Computed values

barium nickel bromide BaNiBr₆ (R3̄m, No. 166)
functional: HSE06
bulk elastic modulus: 10 GPa

tantalum molybdenum oxide Ta₃MoO₆ (R3, No. 146)
functional: r2SCAN
lowest optical-branch frequency at the BZ center (negative for an imaginary mode): -131.8 cm-1

Hf₄Al₂Si₃Ge (Cm, No. 8)
functional: vdW-DF-cx
remark: doubtful: it includes the strain energy of another functional's geometry
mixing energy relative to Hf₂AlSi₂ and Hf₂AlGe₂ in the Immm structure: 3.294 meV/atom

strontium calcium titanium oxide SrCaTi₂O₆ (Pmc2₁, No. 26)
functional: SOGGA11
calculated minimum direct energy gap: 2.499 eV

CdSiF6 (R-3)
functional: PBEsol
lowest optical-branch frequency at the BZ center (negative for an imaginary mode): 106.5 cm-1

half-Heusler TiCoSb (F-43m), -0.75% biaxial strain in the (001) plane
functional: PET-MAD-S 1.6 (machine-learned potential)
volume: 16.5 Å3/atom

Rb₂H₂S (C2/c, No. 15)
functional: r2SCAN+D3(BJ)
⟨ε∞⟩: 3.117
n_avg (long-wavelength limit, mean over directions): 1.765

K2Mg3SiP4 (C222)
functional: PBEsol+D3(BJ)
remark: doubtful: it includes the strain energy of another functional's geometry
formation energy from the elements: -0.54 eV/atom

alpha-nickel(II) sulfide
functional: SCAN+rVV10
DOS near EF (about ±0.2 eV): 0.616 states/eV per atom

RuPt₂ intermetallic (I4/mmm, No. 139)
functional: PBEsol+DMFT
largest long-lived d-shell local moment in the paramagnetic state: 0.295 μ_B
maximum short-time (τ = 0) d-shell moment: 1.615 μ_B
quasiparticle mass enhancement 1/Z: 1.167

W2RuAg (Cmmm)
functional: PBEsol
lowest optical-branch frequency at the BZ center (negative for an imaginary mode): 59.58 cm-1
electron-phonon coupling constant λ: 0.485
electron mean free path at room temperature: 6.785 nm

pyrite platinum pernitride
functional: r2SCAN
volume: 9.3 Å3/atom

CdSe (Fm-3m), -1.2% biaxial strain in the (110) plane
functional: vdW-DF-cx
remark: without LO-TO splitting
highest-frequency Γ mode without LO–TO splitting: 118 cm-1
observed: unstrained CdSe (wurtzite, P63mc): zone-centre TO phonon 166 cm⁻¹ (single crystal, A1)

Ti₃Zn₂Cd intermetallic (Cmmm, No. 65)
functional: PBEsol+SOC
calculated band-gap energy: 0.00 eV

silver tungsten selenide Ag₂WSe₄ (I4̄2m, No. 121)
functional: rVV10
formation energy from the elements: -0.15 eV/atom

Hf₂CAs (R3m, No. 160)
functional: PBEsol
C13: 144.7 GPa
C33: 290.8 GPa
C44: 139.3 GPa
direction-averaged Drude plasma frequency: 4.489 eV
basal-plane Drude plasma energy ħω_p: 4.709 eV
Drude plasma frequency for light polarized along c: 4.014 eV

TaTiN2 (Pmma), on the lattice of TaMoN2
functional: HSE06
calculated band-gap energy: 0.00 eV

molybdenum tungsten oxide MoWO₆ (P4/n, No. 85)
functional: PBEsol
remark: without LO-TO splitting
highest-frequency Γ mode without LO–TO splitting: 1034 cm-1

scandium niobate (Pnc2, No. 30)
functional: r2SCAN
remark: doubtful
electron band mass: 2.66 m₀

silicon carbide (Ama2, No. 40)
functional: rev-vdW-DF2
volume: 11.3 Å3/atom
observed: SiC (R3m): volume 10.33 Å³/atom (diffraction)

SrS3 (Aea2)
functional: SOGGA
calculated minimum direct energy gap: 0.878 eV

lithium cobalt gallium oxide LiCo₂GaO₄ (I4̄2m, No. 121)
functional: HSE06
remark: not the ground state
volume: 11.4 Å3/atom

hafnium vanadium nickel germanide HfVNi₂Ge₄ (P4mm, No. 99), in the HfTiNi₂Ge₄ lattice
functional: r2SCAN+rVV10
net magnetization: 0.23 μ_B/atom

IrCd₂ intermetallic (Fm3̄m, No. 225)
functional: HSE06
formation energy from the elements: 0.30 eV/atom